Simulation summary

calcite-type cadmium(II) carbonate | HSE06 | calculated least direct gap: 5.62 eV
GeMgN4Sr3 (space group Pnna) | HSE06 | calculated least direct gap: 2.61 eV | density: 4.70 g/cm³ | energy above competing phases: -20 meV/atom
BaP2 (space group P2_1/c) | HSE06 | calculated least direct gap: 1.12 eV
N (elemental nitrogen) (space group R-3c) | HSE06 | calculated least direct gap: 9.77 eV; vs expt.: N2 (Pa-3): optical gap 8.5 eV (film, 6 K, VUV absorption)
BeSe2Zn (space group I-42d) | HSE06 | calculated least direct gap: 3.58 eV | calculated band gap with spin-orbit coupling: 3.44 eV
Hg2O4Pb (space group C2/m) | HSE06 | calculated least direct gap: 1.52 eV | density: 10.16 g/cm³ | energy above competing phases: 37 meV/atom
CuGaTe3Zn (space group Cm) | HSE06 | calculated least direct gap: 1.20 eV | calculated band gap with spin-orbit coupling: 0.93 eV
zinc-blende magnesium selenide | HSE06 | calculated least direct gap: 3.64 eV | calculated band gap with spin-orbit coupling: 3.50 eV; vs expt.: band gap 4.0 eV (zincblende)
Rb2Sn3O7 (space group Pnma) | HSE06 | calculated least direct gap: 3.41 eV
rhombohedral lanthanum tungsten nitride | HSE06 | calculated least direct gap: 2.31 eV | density: 9.44 g/cm³ | energy above competing phases: -56 meV/atom; vs expt.: smallest direct gap 2.2 eV (powder)
BiMg2GaN4 (space group Pmn21) | HSE06 | calculated least direct gap: 1.55 eV
CdS4Zn3 (space group P-43m) | HSE06 | calculated least direct gap: 2.99 eV; vs expt.: Cd0.25Zn0.75S (alloy, P63mc): band gap 3.2 eV (film, optical absorption)
MgTiN2 (space group R-3m) | r2SCAN | calculated least direct gap: 1.72 eV
InO3Sc (space group P6_3cm) | HSE06 | calculated least direct gap: 3.71 eV | density: 5.49 g/cm³ | energy above competing phases: 122 meV/atom
zinc-blende ZnS | HSE06 | calculated least direct gap: 3.38 eV; vs expt.: band gap 3.68 eV (zincblende, 300 K)
CaFeO6SrTa (space group P2_1) | HSE06 | calculated least direct gap: 3.72 eV